DFT results

Crystal & Space group & Case & Functional & Remark & Result & measured \\
\hline
arsenic selenide (As$_{2}$Se$_{3}$) & C2/m, no. 12 & - & HSE06@PBE & doubtful: the k-points may have missed a band edge, or a crossing of bands & calculated E$_{gap}$ 0.94 eV & As2Se3 (amorphous): optical gap 1.76 eV (300 K, liquid quenched) \\
Ti5Nb & Pmm2 & -1% biaxial strain in the (001) plane & PBEsol & - & a 2.749 angstrom; lattice constant b 4.515 angstrom; lattice parameter c 7.970 angstrom; volumetric mass density 5.577 g/cm³; average nearest-neighbor distance ⟨d$_{NN}$⟩ 2.658 angstrom; minimum first-shell coordination distance d$_{min}$ of Ti 2.599 angstrom & - \\
ordered KTa$_{0.5}$Nb$_{0.5}$O$_{3}$ & R3m, no. 160 & +2.25% equibiaxial strain in (0001), other strain components zero & PBE0@PBE & - & calculated E$_{gap}$ 5.05 eV & unstrained KTa0.5Nb0.5O3 (alloy): band gap 3.6 eV \\
ordered Nb$_{4}$NiSn$_{0.5}$Si$_{0.5}$ & P422, no. 89 & biaxial ε$_{∥}$ = +2.25%, (110) plane & LDA & - & DOS near E$_{F}$ (about ±0.4 eV) 0.946 states/eV per atom & - \\
Sb$_{3}$Al$_{3}$N$_{2}$As$_{4}$ & P3m1, no. 156 & - & MACE-MPA-0 (machine-learned potential) & without LO-TO splitting & highest Γ-point phonon frequency 575 cm⁻¹ & - \\
Fe6CuSn4 & R-3m & at 10 GPa & PBEsol & - & ΔV/V$_{0}$ -6.316 % & - \\
Ni & Fm-3m & - & optB88-vdW & - & V/N 10.8 Å³/atom & volume 10.94 Å³/atom (diffraction) \\
copper manganese platinum sulfide (Cu$_{2}$MnPtS$_{4}$) & I-42m, no. 121 & - & PBEsol & - & V/N 17.2 Å³/atom & - \\
ordered CuGa$_{0.5}$Al$_{0.5}$O$_{2}$ & P2/m, no. 10 & - & PBEsol & doubtful & hole effective mass (harmonic mean over directions) 1.009 m₀ & - \\
intermetallic Cu$_{7}$Zn & P2/m, no. 10 & -3% uniaxial deformation along [100] & WC & - & DOS near E$_{F}$ (about ±0.2 eV) 0.320 states/eV per atom & - \\
ordered Na$_{3}$Ga$_{0.5}$Al$_{0.5}$F$_{6}$ & R-3m, no. 166 & - & PBEsol & - & enthalpy of formation -2.90 eV/atom & - \\
barium strontium niobium oxide (BaSr$_{2}$Nb$_{3}$O$_{9}$) & P4/mmm, no. 123 & biaxial ε$_{∥}$ = +1.6%, (110) plane & r2SCAN & - & lattice strain perpendicular to the (110) planes -1.315 % & - \\
VBGe$_{2}$ & R3m, no. 160 & - & PBE & - & DOS near E$_{F}$ (about ±0.2 eV) 0.798 states/eV per atom; average electron speed at the Fermi level 2.852 10⁵ m/s; spin polarisation in the vicinity of the Fermi level 21.89 %; largest on-site spin moment 2.348 Bohr magnetons & - \\
Rb2SrBaBr6 & P21/c & - & PBE & - & volumetric mass density 3.428 g/cm³; average nearest-neighbor distance ⟨d$_{NN}$⟩ 3.193 angstrom; a 11.92 angstrom; lattice constant b 8.209 angstrom; lattice parameter c 8.669 angstrom; β (conventional cell) 90.50 degrees & - \\
Hf3VCN3 & Amm2 & on the lattice of Ti3VCN3 & PBE & - & average nearest-neighbor distance ⟨d$_{NN}$⟩ 2.085 angstrom; ⟨d$_{NN}$⟩ (Hf site, 6-fold coordination) 2.135 angstrom & - \\
ruthenium(III) bromide (RuBr$_{3}$) & P6$_{3}$/mcm, no. 193 & biaxial ε$_{∥}$ = +1.2%, (0001) plane & r2SCAN+D3(BJ) & - & lattice strain perpendicular to the (0001) planes -0.207 % & - \\
half-Heusler NiMnSb & F-43m, no. 216 & under an applied pressure of 10 GPa & PBEsol & - & DOS near E$_{F}$ (about ±0.2 eV) 0.266 states/eV per atom; average electron speed at the Fermi level 7.574 10⁵ m/s; spin polarisation in the vicinity of the Fermi level 66.28 %; largest on-site spin moment 3.529 Bohr magnetons; polarization-averaged intraband plasma energy 5.481 eV; directionally averaged resistivity–mean free path product 14.67 10⁻¹⁶ Ω m² & NiMnSb (F-43m): plasma energy 4.46 eV (film, 300 K, IR reflectance); NiMnSb (half-Heusler, F-43m) at ambient pressure: ordered moment 3.85 μB (for Mn, spin moment only, XMCD sum rules) \\
lead cadmium sulfide (Pb$_{3}$CdS$_{4}$) & Pmmm, no. 47 & - & SevenNet-0 (machine-learned potential) & - & enthalpy of formation -0.52 eV/atom & - \\
ordered Sb$_{2}$Se$_{2.5}$S$_{0.5}$ & - & atomically thin sheet, in-plane uniaxial ε = -0.8%, ⊥ shortest lattice translation & PBE0@PBE & - & electron affinity 4.19 eV & - \\
TiCo$_{6}$Ge$_{4}$Si$_{2}$ & P-6m2, no. 187 & - & vdW-DF-cx & - & V/N 12.4 Å³/atom & - \\
rubidium copper tantalum nitride (RbCuTaN$_{2}$) & P-4m2, no. 115 & - & MACE-MPA-0 (machine-learned potential) & - & VRH shear modulus G 16.26 GPa; Hill-averaged Young's modulus 44.13 GPa; elastic modulus C$_{11}$ 115.8 GPa; elastic modulus C$_{12}$ 83.95 GPa; elastic modulus C$_{13}$ 18.54 GPa; elastic modulus C$_{33}$ 56.17 GPa & - \\
titanium chromium aluminum nitride (Ti$_{4}$CrAlN$_{2}$) & P-6m2, no. 187 & - & PBEsol & - & DOS near E$_{F}$ (about ±0.2 eV) 0.694 states/eV per atom; spin polarisation in the vicinity of the Fermi level -5.66 %; largest on-site spin moment 2.121 Bohr magnetons & - \\
2H-SnS2 & P-3m1 & -0.8% biaxial strain in the (0001) plane & r2SCAN+D3(BJ) & - & calculated E$_{gap}$ 1.83 eV & unstrained SnS2 (P-3m1): band gap 2.14 eV (300 K, optical absorption) \\
ZrTiSi2 & Pmn21 & +3% uniaxial strain along [100] & PBE & - & DOS near E$_{F}$ (about ±0.2 eV) 0.300 states/eV per atom; strain-induced change in total energy 8.197 meV/atom; uniaxial stress (+ tensile, − compressive) 5.445 GPa & - \\